Computed values

Formula, Space group, System, Functional, Remark, Result, experimental value
wurtzite gallium nitride, "P63mc, hexagonal", -, r2SCAN, -, GH 114.3 GPa; modulus of elasticity (Hill average) 287.4 GPa; elastic stiffness constant C11 363.1 GPa; elastic stiffness constant C12 132.8 GPa; elastic stiffness constant C13 95.05 GPa, "shear modulus = 121 GPa (wurtzite, single crystal, indentation), Young's modulus = 295 GPa (nanoindentation), C11 = 390 GPa (wurtzite), C12 = 145 GPa (wurtzite), C13 = 106 GPa (wurtzite)"
SnSi5C6, "P3m1, trigonal", uniaxially strained by -2% along [1-100], MACE-MPA-0 (machine-learned potential), -, strain energy 5.018 meV/atom; σ_uniaxial (tensile > 0) -6.974 GPa, -
Ti2PtNiSi4, "Pm, monoclinic", ε_biax = +0.5% in the (010) plane, PBE, -, a-axis length 5.950 Å; cell length b 2.934 Å; c 6.672 Å; mass per unit volume 6.586 g/cc; mean NN distance 2.458 Å; minimum distance from Si to its nearest neighbors 2.388 Å, -
PbTe2O5, "P21/c, monoclinic", -, mBJ, doubtful, average electron effective mass 1.11 m0, -
ZnTiCTe, "R3m, rhombohedral", -, PBE, -, compression modulus 45 GPa, -
La2Co3, "Cmce, orthorhombic", uniaxially strained by +1.6% along [001], PET-OMat-S (machine-learned potential), -, strain energy 0.489 meV/atom; σ_uniaxial (tensile > 0) 0.539 GPa, -
zinc silicate-II, -, ε_biax = -1.5% in the (001) plane, r2SCAN, -, strain energy 2.181 meV/atom; mean in-plane normal stress in the tension-positive convention -1.945 GPa, -
Co3NiSi8, "Pmmm, orthorhombic", -, LDA (VWN), -, density of states within about 0.4 eV of the Fermi energy 0.280 states/eV per atom, -
In2Ga2Se3Te, P3m1, -, MACE-MPA-0 (machine-learned potential), doubtful: it includes the strain energy of another functional's geometry, enthalpy of formation -0.5 eV/atom, -
alumina, "R3m, rhombohedral", uniaxially strained by +1.2% along [0001], PBEsol, without LO-TO splitting, highest optical phonon frequency at Γ 865 cm⁻¹, "unstrained Al2O3 (corundum, R-3c): highest zone-centre phonon = 751 cm⁻¹ (ceramic, Raman backscattering)"
ordered NiSi0.25Ge0.75, "Pm, monoclinic", uniaxially strained by +1.5% along [100], SevenNet-0 (machine-learned potential), -, strain energy 0.451 meV/atom; σ_uniaxial (tensile > 0) 0.712 GPa, -
RuFe2Pd, "P4/mmm, tetragonal", -, PBE, not the ground state, mass per unit volume 9.671 g/cc; mean NN distance 2.590 Å; a-axis length 3.015 Å; c 6.031 Å; Pd-site bond length averaged over the 14 nearest neighbours 2.809 Å, -
ordered In0.75Al0.25Sb0.25As0.75, "P3m1, trigonal", -, PBE+D3, without LO-TO splitting, highest optical phonon frequency at Γ 298 cm⁻¹, -
chromium trioxide, "Ama2, orthorhombic", "under uniaxial strain of +1.5% in the [001] direction, other dimensions fixed", HSE06, "doubtful: the step to a band edge, which was taken from another method's bands, may not hold here", computed bandgap energy 3.3 eV, unstrained CrO3 (Ama2): optical gap = 2.0 eV
Hf4ZrC2N3, "Imm2, orthorhombic", ε_biax = +0.5% in the (001) plane, vdW-DF-cx, -, density of states within about 0.2 eV of the Fermi energy 0.270 states/eV per atom, -
cubic perovskite GeTiO3, -, -, GW (G₀W₀@PBEsol), -, "computed direct gap Eg,dir 3.386 eV", -
Cu2CrO4, "C2/c, monoclinic", -, MACE-MPA-0 (machine-learned potential), without LO-TO splitting, highest optical phonon frequency at Γ 521 cm⁻¹, -
MgCo7O8, "P3m1, trigonal", uniaxially strained by -0.75% along [0001], PBEsol+U, not the ground state, largest local spin magnetic moment μ_spin 2.744 μ_B, -
Rh2CoPtAl4, "Cmmm, orthorhombic", -, r²SCAN+rVV10, doubtful: it includes the strain energy of another functional's geometry, enthalpy of formation -1.0 eV/atom, -
CdSnSb2, "P3m1, trigonal", uniaxially strained by +2% along [0001], r2SCAN, -, density of states within about 0.2 eV of the Fermi energy 0.236 states/eV per atom; strain energy 2.542 meV/atom; σ_uniaxial (tensile > 0) 1.226 GPa, -
WC-type NbN, P-6m2, -, r²SCAN+rVV10, -, density of states within about 0.2 eV of the Fermi energy 0.083 states/eV per atom, -
KNbF6, P42/mcm, -, PBE, -, cell volume per atom 18 Å³ per atom, KNbF6 (P-4c2): volume = 16.85 Å³/atom (diffraction)
Pb2ZrHfO6, P4/mmm, on the lattice of Pb2ZrTiO6, PBE, -, hole conductivity effective mass (directional harmonic mean) 0.405 m0, -
HfSSe, -, sheet, PBE, -, E_vac − E_VBM 5.8 eV, -
HgBe5Te6, "Cm, monoclinic", -, SCAN, -, hole conductivity effective mass (directional harmonic mean) 0.281 m0, -
Zr2TiN3, "Immm, orthorhombic", -, PBEsol, -, a-axis length 3.148 Å; cell length b 4.464 Å; c 9.434 Å; mass per unit volume 6.821 g/cc; mean NN distance 2.198 Å, -
Ag2MgHgAs2S6, P1, -1.5% uniaxial strain along [100], r2SCAN, -, maximum first-shell bond length around sulfur 2.883 Å; mean lateral strain ε_lat 0.502 %, -
Cs2SnSe3, "C2/m, monoclinic", -, MACE-MPA-0+D3(BJ) (machine-learned potential), -, cell volume per atom 39 Å³ per atom, volume = 41.20 Å³/atom (diffraction)
Ni3Pd, "Fm-3m, cubic", -, PBE, -, mass per unit volume 9.576 g/cc; mean NN distance 2.515 Å; a-axis length 5.808 Å; Pd-site bond length averaged over the 8 nearest neighbours 2.515 Å, -
CsGaOSe, "Pmm2, orthorhombic", -, rSCAN, -, density of states within about 0.2 eV of the Fermi energy 0.147 states/eV per atom, -
Sn3MgO4, -, "nanosheet, in-plane εxx = εyy = +1.5%", LDA, -, computed bandgap energy 2.5 eV, -
AlB2N3, "Imm2, orthorhombic", applied [010]–[001] shear of +0.75%, HSE06@PBE, -, computed bandgap energy 4.4 eV, -